DFT results

VNb₂ScB₄ (No. 6) by GGA-PBE -> V/N 11 Å3/atom
PtFeV₆ (No. 200) by GGA-PBE -> V/N 13 Å3/atom
W₅S₆Se₄ (No. 8), (001) biaxial strain, ε = -0.8% by PBE+D3(BJ) -> V/N 18 Å3/atom
TiAs (No. 225) by GGA-PBEsol -> V/N 17 Å3/atom
CuAg₂Mo₂ (No. 107) by EAM (force field) (remark: doubtful: it relaxed to a cell whose proportions differ from the given one's by over 8%) -> V/N 16 Å3/atom
NbTaHfN₃ (No. 156) by GGA-PBE -> V/N 11 Å3/atom
PbLi₂PSb (No. 99) by GGA-PBEsol -> V/N 23 Å3/atom
CuPr₂O₄ (No. 139) by GGA-PBEsol -> V/N 13 Å3/atom [experiment: volume 13.69 Å³/atom (diffraction)]